Computed values

Li$_{2}$PdO$_{2}$ in Immm
functional: DFT (PBE)
a: 3.026 angstrom
cell parameter along the b axis: 3.791 angstrom
cell length c: 9.265 angstrom
lab value: a = 2.975, b = 3.74, c = 9.354 Å (diffraction, on the paper's own axes)

L11 CuNi in R-3m, (11-20) surface, 6.2 Å film
functional: DFT-LDA
average DOS within approximately ±0.2 eV of the Fermi level: 1.167 states/eV per atom

(11-20) Li$_{2}$ZnSi$_{3}$ surface in P3m1, 4.1 Å thick film
functional: DFT (PBE)
VBM depth below vacuum: 3.7 eV

TaWSe4 in P-6m2
functional: PBE+D3(BJ)
average DOS within approximately ±0.4 eV of the Fermi level: 0.366 states/eV per atom

ordered MgSi$_{0.25}$Ge$_{0.75}$N$_{2}$ in P1
functional: DFT (PBEsol)
remark: doubtful: it includes the strain energy of another functional's geometry
ΔH$_{f}$: -0.8 eV/atom

rutile GeO2 in P42/mnm, (110) surface, 12.5 Å film
functional: MACE-MPA-0 (machine-learned potential)
surface formation energy: 0.9 J/m²

AgCuS in Pnma, Cd substituting for Cu, 1 in 8
functional: DFT (PBE)
substitutional energy: 0.5 eV

ordered Al$_{0.5}$In$_{1.5}$O$_{3}$ in R3
functional: r2SCAN meta-GGA
remark: doubtful: it includes the strain energy of another functional's geometry
ΔH$_{f}$: -2.2 eV/atom